First-principles data

Within r²SCAN with spin–orbit coupling, eta-phase W3Co3C is found to have a tungsten orbital moment m_orb for S ∥ a of -0.029 μ_B.

Within r2SCAN, CaAgZn (C2/m) is found to have a DOS(EF) of 0.54 per eV per atom.

Sc4Zn3Ge (R-3m) was studied in r2SCAN, where its unscreened intraband plasma energy equals 3.27 eV, its minimum unscreened plasma energy over polarizations equals 3.22 eV, its lowest-energy plasmon equals 14.27 eV, its percentage of solar radiation absorbed by an opaque slab equals 47 %, its visible light transmittance of a 10 nm film equals 24 % and its width of the photon-energy range with hyperbolic dispersion equals 0.00 eV.

Sr7ZrN6 (Pbcn) was studied in r2SCAN, where its electric field gradient Vzz at Zr equals 7.72 ×10²¹ V/m², its EFG asymmetry parameter η at the Zr site equals 0.16, its absolute value of eQV_zz/h at the zirconium nucleus equals 32.9 MHz and its highest nuclear quadrupole resonance frequency of zirconium equals 9.81 MHz.

Sr2Ir4ZnSn3 (P-4m2) was studied in r2SCAN, where its absorption cross section per unit volume of a small sphere in water from 400 to 700 nm equals 20 μm²/μm³ and its absorption cross section per unit volume of a small sphere in water from 700 to 1350 nm equals 5.3 μm²/μm³.

Within r2SCAN, MgMnZrS4 (Imma) is found to have an E_f of -1.52 eV/atom.

Within r2SCAN, Li4Pt (I4/m) is found to have a Pt 5d orbital occupancy per atom of 9.5 and an occupied Pt 5d band center relative to the Fermi level of -2.65 eV.

Cu2AgAu (Fm-3m) was studied in r2SCAN, where its ωp equals 8.65 eV, its rms electron group velocity at EF equals 12.1 ×10⁵ m/s and its interconnect figure of merit ρλ equals 8.02 ×10⁻¹⁶ Ω m².

Within r²SCAN+U+rVV10, CsCaMnBr5 (C2/c) is found to have an electron effective mass for density of states calculations of 1.1 m₀, an effective density of states for electrons at T = 300 K of 3e+19 cm^-3, an energy separation to the next conduction band of the same spin of 0.05 eV, a hole mass of 6.8 m₀, a DOS effective mass m*_DOS (holes) of 7.2 m₀ and an effective DOS Nv (T = 300 K) of 4.8e+20 cm^-3.

Within r²SCAN+rVV10, C20H12CuN2O4 (C2/c) is found to have an E_f of -0.16 eV/atom.

La4MgAg5 (P4/mmm) was studied in r2SCAN, where its ωp equals 4.21 eV, its rms electron group velocity at EF equals 4.53 ×10⁵ m/s, its interconnect figure of merit ρλ equals 13.5 ×10⁻¹⁶ Ω m², its minimum plasma frequency equals 3.57 eV, its largest principal value of ωp equals 4.50 eV and its product of resistivity and electron mean free path along the most favourable axis equals 11.8 ×10⁻¹⁶ Ω m².

Within r2SCAN, Hf3Ti3CoTe2 (P-62m) is found to have a real part of the dielectric function at 633 nm of -2.6 and a dielectric loss factor ε″ at 633 nm wavelength of 21.

Within r²SCAN+rVV10, K3Ag2Cl7 (I4/mmm) is found to have an Ag–Cl nearest-neighbor distance of 2.51 Å and a K–Cl nearest-neighbor distance of 3.06 Å.

Within r2SCAN, Li3CeBi2S6 (C2/m) is found to have an electric field gradient Vzz at Bi of 1.24 ×10²¹ V/m², an EFG asymmetry parameter η at the Bi site of 0.47, an absolute value of eQV_zz/h at the bismuth nucleus of 12.7 MHz and a highest nuclear quadrupole resonance frequency of bismuth of 2.08 MHz.

Within r²SCAN+U, α-Fe2O3 is found to have a rigidity modulus of 92.8 GPa, a Young's modulus of 243 GPa, a negative ratio of transverse to axial strain of 0.31, a density of 5.23 g/cm3, a bulk modulus of 214 GPa and an A^U of 0.12. In the lab, it shows a shear modulus of 91.04 GPa (α-Al2O3 type (trigonal), polycrystal, 298 K, resonance), a Young's modulus of 228 GPa (298 K), a Poisson's ratio of 0.308 (hematite, polycrystal, 298 K, ultrasonic interferometry), a density of 5.1 g/cm³ (hematite, natural mineral) and a bulk modulus of 219 GPa (corundum type, single crystal, 300 K, single-crystal X-ray diffraction).

Within r2SCAN, CaPt3Al6 (P21/m) is found to have a 450 nm reflectance of 42 %, a 550 nm reflectance of 49 %, a 633 nm reflectance of 55 % and a 650 nm reflectance of 55 %.

CsSmW2O8 (P-3m1) was studied in r2SCAN, where its electron eff. mass (ab plane) equals 0.98 m₀ and its me* along c equals 5.3 m₀.

Within r2SCAN, RuO2 (P21/c) is found to have a maximum local spin magnetic moment μ_spin within a sphere of 0.48 μ_B.

Cs2RbK2CuSb2 (R-3m) was studied in r²SCAN+rVV10, where its conduction-band effective mass equals 0.25 m₀.

Mo2AsP (Imm2) was studied in r2SCAN, where its real part of the dielectric function at 633 nm equals 12 and its dielectric loss factor ε″ at 633 nm wavelength equals 22.

Within r2SCAN, CsBaSbF6 (P3) is found to have a splitting of the top two valence bands of 1.77 eV.

Tl4Ce3InSe8 (R-3m) was studied in r²SCAN+rVV10, where its magnetization M equals 0.00 Bohr magnetons per atom.

Within r²SCAN+rVV10, Ni5GaTe2 (I4/mmm) is found to have a Te 5s orbital occupancy per atom of 1.9, an occupied Te 5s band center relative to the Fermi level of -11.94 eV, a Te 5p orbital occupancy per atom of 4.2 and an occupied Te 5p band center relative to the Fermi level of -3.80 eV.

LiSrPuCl6 (P-31c) was studied in r²SCAN+U, where its Pu 6d orbital occupancy per atom equals 1.8, its Pu 5f orbital occupancy per atom equals 5.2, its mean energy of the filled plutonium 5f states measured from the valence band edge equals -0.55 eV, its Cl 3p orbital occupancy per atom equals 5.6 and its mean energy of the filled chlorine 3p states measured from the valence band edge equals -2.74 eV.

Rb5PuO6 (C2/m) was studied in r2SCAN, where its electron effective mass me* at 8° to [10−1] equals 20 m₀ and its electron effective mass me* at 6° to [101] equals 30 m₀.

Within r2SCAN, Sr5Ru2N6 (C2/c) is found to have a DOS(EF) of 0.43 per eV per atom.

Within r²SCAN+rVV10 shifted to the HSE06 gap, Rb3Sc3US8 (R-3m) is found to have a long-wavelength refractive index of 2.18, an electronic dielectric constant of 4.76, an index of refraction at 589 nm of 2.31, a birefringence Δn at long wavelengths of 0.185, a refractive-index anisotropy at 589 nm of 0.289 and a direct absorption onset at α = 1 μm⁻¹ of 2.40 eV.

FePd6Ga (P4/mmm) was studied in r2SCAN, where its absorption cross section per unit volume of a small sphere in water from 400 to 700 nm equals 13 μm²/μm³ and its absorption cross section per unit volume of a small sphere in water from 700 to 1350 nm equals 3.7 μm²/μm³.

YGaBr (P-3m1) was studied in r²SCAN+rVV10, where its electric field gradient Vzz at Br equals -2.39 ×10²¹ V/m², its EFG asymmetry parameter η at the Br site equals 0.00, its absolute value of eQV_zz/h at the bromine nucleus equals 17.9 MHz and its highest nuclear quadrupole resonance frequency of bromine equals 8.94 MHz.

AgTeCl (C2/m) was studied in r²SCAN+rVV10, where its absorption cross section per unit volume of a small sphere in water from 400 to 700 nm equals 15 μm²/μm³ and its absorption cross section per unit volume of a small sphere in water from 700 to 1350 nm equals 11 μm²/μm³.

MnCo5 (Cmmm) was studied in r2SCAN, where its average Bader volume per Mn atom equals 10.7 Å3 and its average Bader volume per Co atom equals 11.4 Å3.

Within HSE06, RuSbO4 (P2/c) is found to have a largest sphere-integrated Ru moment magnitude of 0.65 μ_B.